Calculated properties

| crystal | symmetry | method | compression modulus [GPa] | observed |
|---|---|---|---|---|
| D0a NbPt3 | - | DFT-PBEsol | 283 | - |
| UOs2 | P6_3/mmc | DFT-r2SCAN | 229 | - |
| In2TeSe2 | I4_1md | r2SCAN+rVV10 | 18 | - |
| La4Ru | I41/amd | DFT-PBEsol | 34 | - |
| Th31Zr | Pm-3m | DFT-PBEsol | 62 | - |
| K2Ti8O17 | C2/m | r2SCAN+U | 106 | - |
| Y5CuTe4 | I4/m | DFT-r2SCAN | 58 | - |
| LiNbO3-type ZnTiO3 | R3c | DFT-r2SCAN | 195 | - |
| PbO | P4/nmm | DFT-r2SCAN | 24 | bulk modulus 23.1 GPa (powder, high-pressure X-ray diffraction) |
| Sc2Ni3P4 | P-4m2 | DFT-r2SCAN | 153 | - |
| YThN2 | P4/mmm | DFT-r2SCAN | 178 | - |
| Sr7CaRh8Te8O48 | C2 | DFT-r2SCAN | 104 | - |
| Th2Pd2Bi | P4/mbm | DFT-r2SCAN | 105 | - |
| Sc3TeSe | P21/m | DFT-r2SCAN | 71 | - |
| ErTa2N4 | Cmcm | DFT-r2SCAN | 275 | - |
| trirutile-type Li2GeF6 | - | r2SCAN+rVV10 | 63 | - |
| CdNi7Ge12O32 | Cm | r2SCAN+U | 162 | - |
| L21 Au2HfIn | - | DFT (LDA) | 161 | - |
| AlSiO3 | P-31m | DFT-r2SCAN | 167 | - |
| LaNi4Si | Cmmm | DFT-r2SCAN | 148 | - |
| ScAg2In | Fm-3m | r2SCAN+rVV10 | 101 | - |
| Au4ZnIn2Sn3 | P3m1 | DFT-r2SCAN | 70 | - |
| CeCo2Ge2 | I4/mmm | DFT-r2SCAN | 111 | - |
| 1T-ZrS2 | P-3m1 | DFT-r2SCAN | 27 | bulk modulus 32.7 GPa (powder, synchrotron XRD without pressure medium) |